Simulation summary

compound & space group & case & theory & remark & result & observed \\
\hline
Al1 In1 Sb2 & P3m1 & - & GGA-PBEsol & - & electron band mass 0.06 m_e & - \\
alpha-Sn & Fd-3m & - & r²SCAN & - & calculated density 5.570 g/cm³; mean nearest-neighbour (NN) spacing 2.843 angstrom; a-axis lattice constant 6.566 angstrom; average distance from the Sn site to its 4 nearest neighbors 2.843 angstrom & density = 5.77 g/cm³ (α (gray tin, diamond cubic)), a = 6.47 Å (alpha, 286 K) \\
WMo4As3P2 & Cm & -2% biaxial strain in the (010) plane & GGA-PBE & - & mean atomic volume 15.3 A^3/atom & - \\
O3 Pb1 Ti1 & R3m & with the lattice vectors of BaTiO$_{3}$ & MACE-MPA-0 (machine-learned potential) & without LO-TO splitting & highest Γ-point phonon frequency 561 cm^-1 & unstrained O3 Pb1 Ti1 (tetragonal, P4mm): highest zone-centre phonon = 794 cm⁻¹ (single crystal, A1(LO3) mode, Raman) \\
B2 Cd2 O5 & P$\bar{1}$ & - & HSE06@PBE & - & calculated E$_{g}$ (direct) 4.108 eV & - \\
Fe8 Mo1 W3 & P3m1 & (10$\bar{1}$0) biaxial strain, ε$_{∥}$ = +2%, ε$_{⊥}$ = 0 & GGA-PBE & doubtful & magnetization M 0.38 Bohr magnetons per atom & - \\
Mo2 Si6 W1 & C222 & - & PBE0 & - & calculated band gap 1.12 eV & - \\
gray Se & - & - & PBE+D3(BJ) & doubtful: it relaxed to a cell whose proportions differ from the given one's by over 8% & mean atomic volume 24.4 A^3/atom & volume = 27.10 Å³/atom (diffraction) \\
S & P3$_{1}$21 & - & GW (G0W0@PBE) & - & calculated E$_{g}$ (direct) 4.396 eV & - \\
Hf1 O2 & P4$_{2}$/nmc & - & GGA-PBEsol & - & calculated density 10.69 g/cm³; mean nearest-neighbour (NN) spacing 2.067 angstrom; a-axis lattice constant 3.565 angstrom; lattice parameter c 5.145 angstrom; minimum distance from Hf to any other atom 2.067 angstrom & Hf1 O2 (phase not stated): density = 10.2 g/cm³ \\
Lu1 Nb1 O4 & P$\bar{4}$m2 & with the lattice vectors of ScNbO$_{4}$ & LAK & doubtful & electron band mass 0.73 m_e & - \\
Cs & Fm-3m & - & GGA-PBEsol & - & calculated density 2.015 g/cm³; mean nearest-neighbour (NN) spacing 5.370 angstrom; a-axis lattice constant 7.595 angstrom; minimum distance from Cs to any other atom 5.370 angstrom & Cs (phase not stated): density = 1.9 g/cm³ (solid phase) \\
Li4Fe3CoO8 & R-3m & - & GGA-PBEsol & - & mean atomic volume 8.6 A^3/atom & - \\
Co2 Cr1 Zr1 & P6$_{3}$mc & - & GGA-PBE & - & maximum site-projected spin moment 1.530 Bohr magnetons & - \\
Cu1 Ga1 O2 & Cmc2$_{1}$ & (001) biaxial strain, ε$_{∥}$ = +1.5%, ε$_{⊥}$ = 0 & GGA-PBE & - & electronic density of states near the Fermi level (within about 0.2 eV) 0.410 states/eV per atom & - \\
Cr1 Fe3 & P4/mmm & - & PET-OMat-S (machine-learned potential) & - & formation energy from the elements 0.06 eV atom⁻¹ & - \\
Hf1 O4 Zr1 & I$\bar{4}$m2 & - & GGA-PBE & doubtful & reciprocal of the direction-averaged inverse hole effective mass 1.148 m_e & - \\
Ba1 F4 Mn1 & Cmc2$_{1}$ & FM & GGA-PBE & - & mean atomic volume 16.5 A^3/atom & Ba1 F4 Mn1 (Cmc21): volume = 15.93 Å³/atom (255 K, diffraction) \\
Al1 Mn2 Sb1 & P2$_{1}$ & under biaxial strain of -0.8% in the (100) plane & GGA-PBE & - & longest center-to-vertex distance in the Mn coordination polyhedron 3.096 angstrom; relative change in the (100) interplanar spacing 0.649 % & - \\
Co1 Cu1 & P3m1 & with the lattice vectors of CoAl & WC & - & calculated band gap 0.00 eV & - \\
Ag1 Mg1 P1 & P$\bar{6}$2m & - & GGA-PBE & - & formation energy from the elements -0.30 eV atom⁻¹ & - \\
Au1 Br6 Cs2 P1 & P4/mmm & - & r²SCAN & - & calculated density 5.064 g/cm³; mean nearest-neighbour (NN) spacing 2.840 angstrom; a-axis lattice constant 5.281 angstrom; lattice parameter c 11.44 angstrom; average distance from the Br site to its 2 nearest neighbors 2.714 angstrom & - \\
Hf2 Mo1 Si8 W1 & C222 & - & MACE-MPA-0 (machine-learned potential) & - & modulus of rigidity (Hill average) 108.3 GPa; VRH-averaged elastic modulus E 272.1 GPa; Poisson's ratio from the Hill-averaged bulk and shear moduli 0.256; aggregate compressional wave velocity V$_{P}$ 6.412 km s⁻¹; transverse sound velocity v$_{t}$ of the polycrystalline aggregate 3.671 km s⁻¹; θ$_{D}$^el 494.2 K & - \\
Sb2OSe2 & - & sheet & GGA-PBE & - & WF 4.59 eV & - \\